Calculated properties

Calculations on CoAg<sub>4</sub>Al<sub>3</sub> [R3m] (FM spin arrangement) with N12 yield a density of states N(E) averaged over approximately E<sub>F</sub> ± 0.4 eV of 0.434 states/eV per atom, a spin polarisation near the Fermi level of -12.55 % and a maximum local spin moment of 0.506 μB.
With r2SCAN meta-GGA, we obtain for Sc3GaN2 [P63/mmc] a density of states N(E) averaged over approximately E<sub>F</sub> ± 0.4 eV of 0.285 states/eV per atom.
Calculations on BaAgAlH6 [F-43m] with PET-MAD-S 1.6 (machine-learned potential) yield a stiffness matrix element C11 of 41.64 GPa, a stiffness matrix element C12 of 49.44 GPa and a stiffness matrix element C44 of 21.29 GPa.
Calculations on AgRhSi<sub>2</sub> [P2<sub>1</sub>/m] with HSE06 hybrid DFT (remark: doubtful) yield a calculated band gap of 0.00 eV.
Calculations on Nb<sub>2</sub>CoAl<sub>4</sub> [Cm] with HSE12s yield an average volume per atom of 15.6 Å^3/atom.
Calculations on WNi<sub>2</sub> [Cmcm] (+2% (001) biaxial strain) with r2SCAN meta-GGA yield a cell parameter a of 2.656 Å, a cell parameter along the b axis of 13.70 Å, a c-axis length of 4.116 Å, a ρ of 13.36 g/cm3, a mean nearest-neighbor separation of 2.520 Å and a minimum first-shell distance around W of 2.527 Å.
With rev-vdW-DF2, we obtain for CdI2-type ZrTe<sub>2</sub> a density of states N(E) averaged over approximately E<sub>F</sub> ± 0.2 eV of 0.336 states/eV per atom, a ⟨v<sub>F</sub>⟩ of 4.822 10⁵ m/s, a Hill shear modulus of 22.25 GPa, a Young's modulus (Voigt–Reuss–Hill average) of 53.48 GPa, a stiffness matrix element C11 of 72.44 GPa and a stiffness matrix element C12 of 14.50 GPa.
With DFT-LDA, we obtain for MgTaRuPt [F-43m] a density of states N(E) averaged over approximately E<sub>F</sub> ± 0.2 eV of 0.764 states/eV per atom and a ⟨v<sub>F</sub>⟩ of 3.243 10⁵ m/s.
With r2SCAN meta-GGA, we obtain for cubic CsFeO<sub>2</sub> (remark: not the ground state) a maximum local spin moment of 3.877 μB. Experimentally, CsFeO2 (Pbca) has an ordered moment of 3.9 μB (for Fe, neutron powder diffraction).
Calculations on Sr<sub>2</sub>IrPtGa<sub>4</sub> [Amm2] with DFT (PBEsol) yield a density of states N(E) averaged over approximately E<sub>F</sub> ± 0.2 eV of 0.449 states/eV per atom.
With AM05, we obtain for Fe6Al2O [Fm-3m] (spins parallel) an average volume per atom of 10.6 Å^3/atom.
Calculations on Sc3Rh2Pt [P4/mmm] with r2SCAN meta-GGA (remark: doubtful: the k-mesh, or the interpolation on it, may be too coarse) yield a density of states N(E) averaged over approximately E<sub>F</sub> ± 0.2 eV of 0.422 states/eV per atom.
Calculations on HgZn2S2Se [R3m] with r2SCAN meta-GGA yield a directional harmonic mean hole mass ⟨1/m<sub>h</sub>*⟩⁻¹ of 0.252 m_0.
With DFT (PBEsol), we obtain for CuGeSiP3 [Cm] (-2.25% biaxial strain in the (100) plane) a density of states N(E) averaged over approximately E<sub>F</sub> ± 0.4 eV of 0.196 states/eV per atom, an E<sub>strain</sub> of 10.49 meV atom⁻¹ and a mean in-plane stress σ<sub>∥</sub> (positive = tensile) of -4.160 GPa.
Calculations on NdPd₂Sn₂ [I4/mmm, #139] (using the NdPd₂Ge₂ cell parameters) with DFT (PBEsol) yield a mean nearest-neighbor separation of 2.641 Å and a mean Sn-site bond distance (CN = 5) of 2.496 Å.
With r2SCAN meta-GGA, we obtain for cubic CsPbCl<sub>3</sub> [Pm-3m] a cell parameter a of 5.669 Å, a ρ of 4.069 g/cm3 and a mean nearest-neighbor separation of 3.069 Å. In experiments on it, a = 5.599 Å (cubic perovskite, above 47 C) and the density is 4.168 g/cm³ (cubic perovskite, 323 K, X-ray density).
With DFT (PBEsol), we obtain for TaNb<sub>5</sub>Mo<sub>6</sub> [Immm] a formation energy of -0.14 eV atom⁻¹.
Calculations on Heusler VCo<sub>2</sub>Ga with PBEsol+DMFT yield a maximum long-time d-shell magnetic moment in the paramagnetic phase of 0.559 μB, a max. instantaneous d moment of 1.824 μB and a quasiparticle mass enhancement of 1.969.
Calculations on WIrCoCu [F-43m] (at p = 6 GPa) with HSE06 hybrid DFT yield a magnetic moment of 0.27 Bohr magnetons per atom.
With r2SCAN meta-GGA, we obtain for HfZr<sub>3</sub>Ti<sub>3</sub>Mg [P3m1] a ρ of 6.210 g/cm3, a mean nearest-neighbor separation of 2.978 Å, a cell parameter a of 6.219 Å, a c-axis length of 9.900 Å and a mean Mg-site bond distance (CN = 12) of 3.097 Å.
Calculations on NbIrCoAl [P4<sub>2</sub>/mmc] with r2SCAN meta-GGA yield a formation energy of -0.58 eV atom⁻¹.
With r2SCAN meta-GGA, we obtain for Ca5O4Se [C2/m] (remark: doubtful) an effective mass of electrons of 0.52 m_0.
With r2SCAN meta-GGA, we obtain for CdTe [P4<sub>2</sub>/mnm] (shear strain of +3.38% between the [001] and [110] directions) an effective mass of electrons of 0.10 m_0. As measured, unstrained CdTe (zincblende, F-43m) has an electron mass of 0.1 m_e.
With DFT (PBEsol), we obtain for Mg2Mo4NiRh5 [I4/mmm] (-2% biaxial strain in the (001) plane) (remark: doubtful) an E<sub>strain</sub> of 14.13 meV atom⁻¹.
With DFT (PBEsol), we obtain for Fe<sub>5</sub>RhCu<sub>2</sub> [I4/mmm] (remark: doubtful) a spin polarisation near the Fermi level of -22.10 %.
With DFT (PBEsol), we obtain for Ni<sub>4</sub>AgSe<sub>8</sub> [F-43m] an average volume per atom of 19.6 Å^3/atom.
With CHGNet 0.3.0+D3(BJ) (machine-learned potential), we obtain for C<sub>34</sub>H<sub>22</sub>S<sub>4</sub> [C2/m] (at p = 1.5 GPa) (remark: doubtful: it relaxed to a cell whose proportions differ from the given one's by over 8%) an average volume per atom of 9.3 Å^3/atom. Experimentally, C34H22S4 (C2/m) at ambient pressure has a volume of 11.16 Å³/atom (150 K, diffraction).
With MACE-MPA-0 (machine-learned potential), we obtain for MgRuAgIn [P-42m] (remark: without LO-TO splitting) a highest Γ-point phonon frequency of 240 cm-1.
With DFT (PBEsol), we obtain for CsAlSe<sub>2</sub> [Immm] (at p = 8 GPa) a median of the optical transition energies of 6.096 eV.
Calculations on Sc2InTe [R-3m] with HSE06 hybrid DFT yield a stiffness matrix element C13 of 59.00 GPa, a stiffness matrix element C33 of 98.62 GPa, a stiffness matrix element C44 of 55.14 GPa, a Hill-averaged Poisson ratio of 0.303, a longitudinal wave velocity of the polycrystalline aggregate of 4.352 km/s and a v<sub>t</sub> (polycrystal) of 2.312 km/s.
Calculations on Hf<sub>3</sub>V<sub>2</sub>C<sub>3</sub>N<sub>2</sub> [I4/mmm] with vdW-DF3-opt1 yield a density of states N(E) averaged over approximately E<sub>F</sub> ± 0.2 eV of 0.489 states/eV per atom.
With HSE06 hybrid DFT, we obtain for CdScAlSe<sub>2</sub>Te<sub>2</sub> [C2] a calculated lowest direct band-gap energy E<sub>dir</sub> of 2.371 eV.